C6H10Br2Cl2CuN8 (P21/c): theory against experiment

Volume
- calculated, r²SCAN+rVV10: 11.54 Å³/atom
- lab: 11.96 Å³/atom (293 K, diffraction)